Simulation summary

BaFeO6ScSr (F-43m, no. 216)
functional: r2SCAN+rVV10
remark: not the ground state
formation energy per atom: -2.84 eV atom⁻¹

Ag2BaSe4Sn (I-42m, no. 121)
functional: DFT-PBEsol
volume: 27.3 A^3/atom
experimental value: Ag2BaSe4Sn (I222): volume 27.81 Å³/atom (298 K, diffraction)

β-gallium(II) selenide, uniaxial strain ∥ [0001]: +0.5%
functional: r2SCAN+D3(BJ)
threshold energy for strong absorption (10 per micrometer): 3.155 eV
spectral reflectance at 589 nm: 24.61 %
real refractive index (589 nm): 2.968
k (589 nm): 0.045
real refractive index (193 nm): 1.858
k (193 nm): 2.019
experimental value: unstrained GaSe (phase not stated): refractive index 2.75 (single crystal, at 1547 nm)

Ag2InRh3 (P4/mmm, no. 123)
functional: DFT-PBEsol
density of states within about 0.2 eV of the Fermi energy: 1.184 states/eV per atom
spin polarisation near the Fermi level: -22.97 %
maximum local spin moment: 0.710 μ_B

FeIr8 (I4/mmm, no. 139)
functional: DFT-HSE06
density of states within about 0.2 eV of the Fermi energy: 0.687 states/eV per atom
spin polarisation near the Fermi level: 14.90 %
maximum local spin moment: 3.578 μ_B

H7N3O2Sn2 (P-1, no. 2)
functional: HSE06+D3(BJ)
calculated energy gap: 4.04 eV

AlAsInSb (P3m1, no. 156)
functional: PET-MAD-S 1.6+D3(BJ) (machine-learned potential)
G_H: 25.67 GPa
modulus of elasticity (Hill average): 66.68 GPa
elastic stiffness constant C11: 93.37 GPa
elastic stiffness constant C12: 41.87 GPa
elastic stiffness constant C13: 28.11 GPa
elastic stiffness constant C33: 114.1 GPa

CrMnV4 (P4/mmm, no. 123), (100) in-plane biaxial strain of +2.4%
functional: BLYP
density of states within about 0.2 eV of the Fermi energy: 0.850 states/eV per atom

FeIrTiZn (F-43m, no. 216), spin-parallel state
functional: DFT-r2SCAN
total magnetic moment per atom: 0.43 μB per atom

AuCl3 (P21/c), +0.5% biaxial strain in the (001) plane
functional: rev-vdW-DF2
remark: doubtful
reciprocal of the direction-averaged inverse hole effective mass: 1.898 m0

HInNaP (P6_3mc, no. 186)
functional: DFT-HSE06
calculated smallest direct gap: 2.354 eV

hexagonal La2O2S (P-3m1), +1.5% biaxial strain in the (0001) plane
functional: MACE-MPA-0 (machine-learned potential)
lowest Γ-point phonon frequency excluding acoustic modes (imaginary reported as negative): 84.23 cm⁻¹

AgCu2Sn4 (C2/m, no. 12), constrained to the NiCu2Sn4 lattice
functional: DFT-PBEsol
bulk modulus K: 128 GPa

V4MoSi3C8 (P3m1), on the lattice of Ta4MoSi3C8
functional: DFT-PBEsol
mean nearest-neighbor separation: 1.982 angstrom
mean distance between the vanadium site and the 4 closest atoms: 2.013 angstrom

Pb7Se8Sn (Fm-3m, no. 225), constrained to the Pb7SnS8 lattice
functional: MACE-MPA-0 (machine-learned potential)
G_H: 23.03 GPa
modulus of elasticity (Hill average): 62.49 GPa
elastic stiffness constant C11: 164.4 GPa
elastic stiffness constant C12: 26.93 GPa
elastic stiffness constant C44: 8.68 GPa
Poisson's ratio (Voigt–Reuss–Hill average): 0.357

AgB2LiS4 (I-4, no. 82)
functional: DFT-HSE06
theoretical density: 3.569 g/cm3
mean nearest-neighbor separation: 2.074 angstrom
lattice parameter a: 5.410 angstrom
cell parameter along the c axis: 8.414 angstrom
mean distance between the lithium site and the 4 closest atoms: 2.452 angstrom